DFT results

Compound  Space group  System  Functional  Remark  Result  lab value
(11-20)-oriented MnCo surface  No. 187  3.7 Å thick  GGA-PBEsol  doubtful  work function 4.7 eV  -
InGa2As3  No. 8  substitutional Pb on the Ga site (site 2 of 2), +0.8% (10-10) biaxial strain ({211} of the parent cubic lattice), 1 out of 8 replaced  PBE+D3(BJ)  -  computed E_LUMO − E_HOMO 0.000 eV  -
CuInAl  No. 38  substitutional Hg on the In site (next to 9 Al, 4 Cu and 2 In), dopant: Hg, 8.33%  GGA-PBE  -  a-axis lattice constant 9.122 Å; length of lattice vector b 5.110 Å; unit-cell parameter c 9.056 Å; average distance from the impurity site to the 15 nearest atoms 3.080 Å; change in average atomic volume 0.075 %  -
Re2SiGe  P21  (100) surface, 9.7 Å film  GGA-PBEsol  doubtful: it includes the strain energy of another functional's geometry  surface energy σ 2.2 J/m^2  -
TaSiC2  No. 186  neutral C vacancy (3-fold site), supercell of 32 atoms  GGA-PBEsol  -  density of electronic states g(E) within roughly 0.4 eV on either side of the Fermi level 0.341 states/eV per atom  -
(110)-oriented B3 aluminum antimonide surface  -  8.7 Å thick  SCAN  -  EA 4.2 eV  electron affinity 3.6 eV ((110) face, photoelectric threshold minus the band gap)
Y2PCl3  P4/mmm  S substituting for P, 1 in 4  LDA  doubtful: it includes the strain energy of another functional's geometry  ΔE_sub -2.4 eV  -
Ga4AlN5  I-4  (100) surface, 3.5 Å film  GGA-PBEsol  -  surface energy σ 2.8 J/m^2  -
ordered MoTe0.25S0.75Se  -  freestanding sheet  LDA  doubtful  EA 4.0 eV  -
(001)-oriented pseudobrookite ferric titanate surface  -  15.2 Å thick  GGA-PBE  not the ground state  surface energy σ 0.7 J/m^2  -
(100)-oriented FeB-type hafnium monosilicide surface  -  3.4 Å thick  GGA-PBEsol  -  work function 3.3 eV  -
(11-20)-oriented ordered Cd0.25Zn0.75O surface  No. 156  4.9 Å thick  HSE06@PBE  -  computed smallest valence-to-conduction band gap at the same k-point 2.883 eV  Cd0.25Zn0.75O (alloy, P63mc): band gap 2.46 eV (film, near-band-edge luminescence)
SnSi4CGe4  No. 44  -  LDA  -  computed band gap 0.0 eV  -
ordered Sc0.8Ga0.2N  No. 12  -  PET-MAD-S 1.6 (machine-learned potential)  -  cell volume per atom 11 Å³ per atom  -
SnGeSi4N8  Pm  neutral N vacancy (site 3 of 8), 28-atom cell  GGA-PBE  doubtful  total magnetic moment per cell 0.497 μ_B; largest atomic spin magnetic moment 0.060 μ_B  -
ScGaAl2N4  Pm  Zn substituting for Ga, 1 in 4  r²SCAN  -  total magnetic moment per cell 1 μ_B; largest atomic spin magnetic moment 0.180 μ_B  -
ScZnAlO4  No. 160  neutral Zn vacancy, supercell of 28 atoms  PBE0  -  computed widest band gap in the vicinity of the Fermi level 4.032 eV; computed E_LUMO − E_HOMO 1.732 eV; total magnetic moment per cell 2 μ_B; largest atomic spin magnetic moment 0.525 μ_B  -
(0001)-oriented β-tin nitride surface  -  3.4 Å thick  GGA-PBEsol  -  ionisation energy 6.1 eV  Sn3N4 (Fd-3m): ionisation energy 5.9 eV (film)
TiGeC2  No. 186  substitutional Ga on the Ge site, 1/8 substitution  LDA  doubtful  average distance from the impurity site to the 4 nearest atoms 2.051 Å  -
Co2Ag2Al3  Cm  (010) surface, 5.7 Å film  PW91  doubtful: it includes the strain energy of another functional's geometry  surface energy σ 1.7 J/m^2  -
MoCrSiGe  P21  (001) surface, 4.8 Å film  GGA-PBE  -  work function 4.5 eV  -
Ga5AlP6  P1  neutral Cu interstitial, 24-atom cell, from the pure elements  PET-OMat-S (machine-learned potential)  -  energy of formation 1.5 eV  -
(11-20)-oriented ordered InP0.5As0.5 surface  No. 160  8.6 Å thick  PBE+D4  -  ionisation energy 5.0 eV  -
Bi3SbTe6  No. 8  -  PBEsol+D3  -  electron band mass 0.10 mₑ  -